[HSE] GaSe (P-3m1): calculated band-gap energy = 1.49 eV; vs experiment: GaSe (hexagonal): band gap = 2.03 eV (298 K)
[r2SCAN+rVV10] α-CaSiN₂: calculated band-gap energy = 4.06 eV; vs experiment: optical gap = 4.5 eV (at an unstated temperature, by diffuse reflectance)
[r2SCAN+U] CaMnO2 (R-3m): calculated band-gap energy = 3.15 eV
[HSE] Mo₂N₃ (P6₃22): calculated band-gap energy = 0.00 eV